Measurements on TaS2 (P63/mmc) find a work function of 5.6 eV.
Q: What does PBE+D3(BJ) give for a two-dimensional (2D) nanosheet of 6R-tantalum(IV) sulfide (N = 4 layers) (remark: doubtful)?
A: The work function is 5.88 eV.

Q: What does RPBE give for the (010) surface of Ni2GeSi [P21/m] (5.1 Å film)?
A: The work function is 4.18 eV.